Calculated properties

Sn2Ga4Be2SiO14 (space group P21) | MPB, on r2SCAN with the gap of HSE06 | lower wavelength bound of a waveguide's anomalous-dispersion regime 576 nm
Sc4Ca3O8 (space group R-3m), pH: 7 | a Pourbaix diagram (r2SCAN, with tabulated energies of ions and oxides) | ΔG_pbx (pH 7, 1.23 V) 0.78 eV/atom | atomic fraction lost to dissolution or gas evolution at pH 7 and 1.23 V (excluding O and H) 43 % | volume of oxygen-bearing solid decomposition products relative to the original volume at 1.23 V and pH 7 0.6
Al4Cu3Si4 (space group Ibam), (130) surface | DFT-r2SCAN | surface formation energy 0.95 J m⁻²
MgB2S4 (space group Imma) | DFT-r2SCAN | formation enthalpy -0.69 eV/atom
Au3Pd2 (space group C2/m), spin-orbit: if heavy | the Boltzmann equation for a metal (r2SCAN, scaled by Ziman's formula, with PBEsol's spin-orbit correction) | phonon-limited electrical resistivity at 77 K from the Ziman formula 0.55 μΩ-cm
nickel monogermanide (space group Cmcm) | DFT-r2SCAN | spin polarization of the current (negative for minority spin) 0.00 % | minimum directional plasma frequency 4.87 eV | largest principal value of the plasma frequency tensor 6.63 eV | ρ_0λ 9.1 10⁻¹⁶ Ω m² | ρλ along the best axis 7.6 10⁻¹⁶ Ω m² | product of bulk resistivity and mean free path along the least favourable axis 14.3 10⁻¹⁶ Ω m²
chalcopyrite BeCN2, carriers: holes, per-atom: 0.1 | DFT-PBEsol | T_c at a hole doping level of 0.1 per atom 35.9 K | superconducting critical temperature T_c at a hole doping of 0.1 per atom (anisotropic theory) 44.4 K | electron-phonon coupling constant λ at a doping of 0.1 holes per atom 0.77 | ħω_log at a doping level of 0.1 holes per atom 72.5 meV
Li7CN2 (space group P4/mmm) | DFT-r2SCAN | formation enthalpy -0.31 eV/atom
Co8Gd3 (space group Im-3m) | a learned potential, Reuss's bound at 300 K, on a structure that the potential relaxed and DFT didn't | Reuss bulk modulus at 300 K from a machine-learning interatomic potential 108.1 GPa
Co2MnAs (space group Fm-3m), (110) surface | DFT-r2SCAN | surface formation energy 1.59 J m⁻²
Nb2MgO4 (space group Pnnm) | a fit to the RPA's screening (on r2SCAN's bands) | range-separation parameter μ 1.41 Å⁻¹
ordered Sc0.5In1.5Ga3O6N (space group P3m1), temperature: 300 | DFT-r2SCAN | κ_L,c(300 K) from DFT (r2SCAN) + phonon BTE 11.32 W/m·K
Ga2Rh3Sc (space group Cmmm), (151) surface | DFT-r2SCAN | electron work function 4.38 eV
SrSe3 (space group Pca21) | r2SCAN+rVV10 | mean atomic volume 28.4 Å³/atom
Cd2AsBr (space group I-42d) | HSE06+D3 | total magnetic moment per atom 0.00 μ_B/atom
ordered Hf0.875Ti0.125O2 (space group P1), (100) surface | DFT-r2SCAN | surface formation energy 1.39 J m⁻²
NbMgB4 (space group P6/mmm) | anisotropic Eliashberg theory in PBEsol | superconducting transition temperature from anisotropic Eliashberg theory 3.4 K
RbTlHg2Cl6 (space group P4/mmm) | HSEsol | total magnetic moment per atom 0.00 μ_B/atom
LiAl3GeSb2 (space group P3m1), carriers: holes | a model fitted to full electron-phonon transport (PBEsol, on bands fitted to HSE06's, with spin-orbit coupling) | highest direction-averaged hole power factor (PF), modeled by a fit to full matrix elements 21 μW/(cm K²)
Zn2Ge3O8 (space group P4332) | DD-r2SCANH with spin-orbit coupling | difference between the lowest direct and fundamental band gaps (E_dir − E_g) in DD-r2SCANH 0.06 eV
Heusler FeCo2Si | DFT-r2SCAN | formation enthalpy -0.42 eV/atom [expt.: formation enthalpy -154 kJ/mol (powder, 298 K, high-temperature direct synthesis calorimetry)]
SnLaPb2TlSe4S (space group R3m), (11-20) surface | DFT-r2SCAN | surface formation energy 0.46 J m⁻²
erbium aluminium garnet (space group Ia-3d) | PBE0 | ε_∞ 3.28 | frequency of the lowest Γ-point optical mode 90 cm⁻¹ | ω_max(Γ) with LO–TO splitting 882 cm⁻¹
ferric antimonate (space group Pbcn) | r2SCAN+U | formation enthalpy -1.62 eV/atom
OF8S (space group Cm) | BSE on r2SCAN | linear dichroism at the O 1s absorption edge 24.20 Mb | redshift of the first oxygen K-edge peak from the conduction band onset by the Bethe-Salpeter equation 9.3 eV
Na4TeO5 (space group P-1) | DFT-r2SCAN | formation enthalpy -1.70 eV/atom
gallium orthovanadate (space group R-3) | r2SCAN+rVV10 | total magnetic moment per atom 0.00 μ_B/atom
PtNiS2 (space group Pmm2), temperature: 300 | Boltzmann equation in PET-MAD, on a structure that the potential relaxed and DFT didn't | relative coherence contribution to the lattice thermal conductivity at 300 K (BTE, machine-learned potential) 0.40 % | relative contribution of four-phonon processes to the scattering of heat-carrying modes at 300 K, from the Boltzmann transport equation with a machine-learned potential 6.9 % | Λ_50 at 300 K (phonon BTE, MLIP) 107.3 nm | a-axis lattice thermal conductivity at 300 K (BTE, machine-learned potential) 19.99 W/m·K | bb component of the lattice thermal conductivity tensor at 300 K (BTE with MLIP force constants) 30.26 W/m·K | MLIP-based BTE lattice thermal conductivity along c at 300 K 23.48 W/m·K
VMg3O4 (space group Cmmm) | r2SCAN+U | maximum magnetic moment on an individual atom 2.20 μ_B | J_s 0.00 T | ferromagnetic stabilization energy relative to the lowest competing magnetic order -139 meV per magnetic atom
Ta2Lu3NaRb4O12 (space group C2) | r2SCANh | formation enthalpy -2.94 eV/atom
ordered Mg0.5Hg0.5SnAs2 (space group I-4), (100) surface | r2SCAN+rVV10 (remark: perhaps lowered by a distortion) | surface formation energy 0.68 J m⁻²
BaTiO3 (space group Amm2) | r2SCANh | calculated electronic band gap 3.55 eV [expt.: BaTiO3 (P4mm): band gap 3.1 eV (powder, diffuse reflectance)]